formula; symmetry; case; theory; remark; result; measured
VAsBr; Cmmm; at 4 gigapascals; HSE03; -; maximum local spin moment 2.089 μ_B; -
CdMnTi2O6; R3; -; RPBE; -; maximum local spin moment 4.461 μ_B; -
Tl2CuVO4; P21; -; r²SCAN; -; maximum local spin moment 0.000 μ_B; -
NaFeCrO4; P4322; -; r²SCAN; -; maximum local spin moment 3.970 μ_B; -
CdMnCl4; -; 2D form, +1.2% equibiaxial in-plane strain; PBEsol+U; -; "maximum local spin moment 4.647 μ_B; strain energy per atom 1.382 meV/atom; avg. in-plane σ_2D (tension > 0) 0.498 N/m"; -
V2OsO6; P42/mnm; -; PBE+U; -; maximum local spin moment 1.450 μ_B; -
VO2; Pnma; -; PBE+D2; -; maximum local spin moment 0.777 μ_B; -
NaV2O5; Cmcm; -; PBE+U; -; maximum local spin moment 0.645 μ_B; -
Mn2Sb2Al2O9; Pbam; -; r²SCAN; -; maximum local spin moment 3.810 μ_B; -
Li4Nb3Mn3Te2O16; Cm; -; GGA-PBE; not the ground state; maximum local spin moment 3.978 μ_B; -
VCuI2F; C2/m; -; GGA-PBEsol; -; maximum local spin moment 1.911 μ_B; -
BaEu2Zr2Te7; Cccm; -; PBE+U; -; maximum local spin moment 6.750 μ_B; -
VAgIn2P7; P21/m; -; GGA-PBE; -; maximum local spin moment 2.270 μ_B; -
ScVBr6; P-31m; -; HSE; doubtful: the run may have ended in a false, metastable or unconverged electronic or spin state; maximum local spin moment 1.925 μ_B; -
Ca3Fe2Zn2P4; C2/m; -; GGA-PBE; -; maximum local spin moment 2.100 μ_B; -
Ca2Mn2N; P4/mmm; -; HSE; doubtful: differences from other cells or methods may come from unequal k-meshes, smearings or other settings; maximum local spin moment 4.447 μ_B; -
Hf2Ni3Si4; Cmce; -; GGA-PBE; -; maximum local spin moment 0.000 μ_B; -
Rb6NiGe2O8; P-1; -; r²SCAN; -; maximum local spin moment 0.000 μ_B; -
KCr3Mn4O12; Im-3; -; r²SCAN; -; maximum local spin moment 3.470 μ_B; -
SrV3O8; P21/m; -; r²SCAN; -; maximum local spin moment 0.950 μ_B; -
MnNi2Cu; Cmmm; -; DFT-LDA; -; maximum local spin moment 2.603 μ_B; -
Th2FeS5; C2/c; alternating spin-up and spin-down (001) planes; rSCAN; -; maximum local spin moment 3.337 μ_B; -
Co2NiB; Pnma; -; GGA-PBE; -; maximum local spin moment 1.190 μ_B; -
CsNi2F6; Fd-3m; -; r²SCAN; -; maximum local spin moment 1.410 μ_B; -
TiVO4; P-421m; -; HSE; -; maximum local spin moment 0.787 μ_B; -
rhombohedral FeF3; -; +1.5% biaxial strain parallel to (0001); HSE03; -; maximum local spin moment 4.131 μ_B; unstrained FeF3 (rhombohedral, R-3c): ordered moment = 4.45 μB (for Fe, neutron diffraction)
Sc4MnPb; F-43m; -; GGA-PBE; -; maximum local spin moment 2.330 μ_B; -
monoclinic MnSb2S4; C2/m; +1.5% biaxial strain in the (001) plane; DFT-LDA; -; maximum local spin moment 4.158 μ_B; -
goethite (HFeO2); -; +1.5% biaxial strain parallel to (001); GGA-PBE; not the ground state; "maximum local spin moment 3.829 μ_B; half-trace of the in-plane stress tensor (compression negative) 1.192 GPa"; unstrained HFeO2 (Pnma): ordered moment = 3.8 μB (powder, for Fe, quoted from Bocquet and Kennedy)
GdAg3B; Pm-3m; -; revPBE; -; maximum local spin moment 7.378 μ_B; -
MnPdP2O7; C2/c; -; PBE+U; -; maximum local spin moment 4.650 μ_B; -
FeGa2Te4; P-42m; -; SCAN; -; maximum local spin moment 3.284 μ_B; -